Calculated properties

According to evGW@r2SCAN, rhombohedral Ag3GeF7 (R3m, no. 160) (uniaxially strained by +3% along [11-20]) has a calculated bandgap of 4.25 eV.
At the PET-OMAD-S (machine-learned potential) level, Cu3AsS4 (Pmc21) shows a cell volume per atom of 17.8 Å^3/atom. As measured, Cu3AsS4 (Pmn21) has a volume of 18.37 Å³/atom (diffraction).